Formula  Space group  System  Functional  Result  measured
Ga3InN4  R3m  In_Ga (q = 0) center (site 2 of 3), 32-atom cell  RS-DDH  calculated max. energy gap near E_F 1.638 eV; calculated highest occupied to lowest unoccupied eigenvalue gap 1.638 eV  Ga3InN4 (alloy, P63mc): band gap = 2.55 eV (film, 105 nm, 295 K, optical transmission)
CaTiN2  Pmmn  (100) surface, 7.2 Å film  PBEsol  γ_surf 1.28 J m⁻²  -